DFT results

Cs2BaZnCdS4 (Cm) was studied in DFT (LDA), where its calculated band gap equals 1.71 eV.
Within DFT-r2SCAN, Y2ZrSb3 (I4/mmm) is found to have a calculated band gap of 0.00 eV.
In the lab, NiBi3 (Pnma) shows a band gap of 0 eV (a metal, no gap). Within HISS, NiBi3 (Pnma) is found to have a calculated band gap of 0.00 eV.
Within DFT-PBEsol, the (10-11) surface of Fe3Ga2 (R-3m) (12.5 Å film) is found to have a calculated band gap of 0.00 eV.